Calculated properties

Task: estimate the GGA-PBEsol result for Ag1 In1 Li4 Si2 (space group R-3m).
Answer: calculated VBM–CBM gap 0.0 eV

Q: What does GGA-PBE give for SiC (space group P3m1)?
A: The calculated VBM–CBM gap is 1.8 eV.
As measured, SiC (3C) has a band gap of 2.3 eV (indirect; same value listed for 0 K and room temperature).

Task: estimate the GGA-PBEsol result for In3PAs2 (space group Pmm2) (+1% biaxial strain in the (001) plane).
Answer: calculated VBM–CBM gap 0.0 eV
Measurements on unstrained In3PAs2 (alloy, F-43m) find a band gap of 0.7 eV (0 K, transmission edge and photoluminescence).

Task: estimate the GGA-PBE result for Ba1 O6 Sr1 Zr2 (space group P4/mmm) (shear strain of +2.25% between the [001] and [100] directions).
Answer: calculated VBM–CBM gap 3.1 eV

Task: estimate the GGA-PBEsol result for S2 Ti1 (space group I-42d) (pressure: 1.5 GPa).
Answer: calculated VBM–CBM gap 1.2 eV
Experiment gives S2 Ti1 (C6, P-3m1) at ambient pressure an optical gap of 0.7 eV (298 K, Ti1+xS2, x near 0).

Task: estimate the GGA-PBE result for CdHgTe2 (space group P-4m2) (at 4 GPa).
Answer: calculated VBM–CBM gap 0.2 eV

Task: estimate the HSE06@PBE result for Mo1 S4 Se2 W2 (space group P3m1) (+2% uniaxial deformation along [0001], cell otherwise fixed).
Answer: calculated VBM–CBM gap 1.3 eV

Q: What does rSCAN give for Al2 Ga1 N3 (space group P3m1)?
A: The calculated VBM–CBM gap is 3.4 eV.
In the lab, Al2 Ga1 N3 (alloy, P63mc) shows a band gap of 4.87 eV (film, optical transmittance and reflectance).

Task: estimate the PBEsol0 result for Al1 O4 Ta1 (space group Cmc21) (+1.5% strain applied along the [001] axis).
Answer: calculated VBM–CBM gap 5.7 eV

Task: estimate the rSCAN result for cotunnite (PbCl2) (space group Pnma) (+3.6% biaxial strain in the (010) plane, other dimensions held).
Answer: calculated VBM–CBM gap 4.3 eV
In experiments on unstrained PbCl2 (orthorhombic, Pnma), the band gap is 4.88 eV (298 K).

Q: What does HSE06@PBE give for C1 Cd1 Se1 Zr1 (space group P3m1) (keeping the MgZrCSe lattice)?
A: The calculated VBM–CBM gap is 1.4 eV.

Task: estimate the SCAN result for Ge1 In1 Sb3 Sn1 Te8 (space group Pm).
Answer: calculated VBM–CBM gap 0.0 eV

Q: What does PBE+D3 give for In2 O5 Sr2 (space group Ima2) (keeping the Ba2In2O5 lattice)?
A: The calculated VBM–CBM gap is 0.7 eV.

Q: What does SCAN give for NaIO2F2 (space group Cmcm) (+2.4% biaxial strain in the (010) plane)?
A: The calculated VBM–CBM gap is 4.7 eV.

Q: What does GGA-PBEsol give for Al1 Ga1 O3 (space group Cm) ((001) biaxial strain, ε = +2%)?
A: The calculated VBM–CBM gap is 3.0 eV.
Experiment gives Al1 Ga1 O3 (alloy, R-3c) a band gap of 6.45 eV (film, XPS energy-loss onset).

Q: What does PBE0@PBE give for Mo2SeTe3 (space group P-6m2) (+0.5% biaxial strain in the (0001) plane)?
A: The calculated VBM–CBM gap is 1.4 eV.